We ran rVV10 on SnMoS2Se2 in P3m1 and found that its calculated band gap is 0.00 eV.
When W3MoO12 in Amm2 (+2.4% uniaxial strain along [010]) is calculated with PBE0@PBE, the calculated band gap is 2.57 eV.
We ran optB88-vdW on NaLaRu2O6 in I-42m and found that its calculated band gap is 0.00 eV.
We ran PBE on LiAgCl2 in R-3m (uniaxial [0001] strain of -1%) and found that its calculated band gap is 2.48 eV.
We ran PBEsol on ZnSc2Se2Te2 in C2 and found that its calculated band gap is 1.20 eV.
When TiSSe in P-6m2 is calculated with PBE+D3(BJ), the calculated band gap is 0.00 eV.
When Al2AsP in P-6m2 is calculated with r2SCAN+D3(BJ) (remark: doubtful: so small a gap may close between the k-points), the calculated band gap is 0.03 eV.
We ran PW91 on CsCdCl3 in R-3m (at the lattice parameters of CsMnCl3) and found that its calculated band gap is 3.19 eV. In experiments on unstrained CsCdCl3 (P63/mmc), the optical gap is 4.75 eV (optical absorption).
We ran GW (G0W0 from PBE) on Ga2SeS in P3m1 and found that its calculated band gap is 2.08 eV.
When LaH2F in P6/mmm is calculated with WC, the calculated band gap is 2.40 eV.
When ordered Cd0.25Hg0.25Zn0.5Te in Cm (uniaxial [010] strain of +3%) is calculated with HSE06@PBE, the calculated band gap is 0.97 eV.
When HfZrS4 in C2/m (+1% biaxial strain in the (100) plane) is calculated with HSE06@PBE, the calculated band gap is 1.73 eV.
We ran HSE06@PBE on Pb2ZrHfO6 in P4mm and found that its calculated band gap is 3.25 eV.
We ran r2SCAN on WAl in R-3m (at the lattice parameters of TiAl) and found that its calculated band gap is 0.00 eV.
We ran LDA on MnFePtNi5 in Immm and found that its calculated band gap is 0.00 eV.
When La2YAlO6 in P4/mmm (on the lattice of La2ScAlO6) is calculated with HSE03, the calculated band gap is 2.62 eV.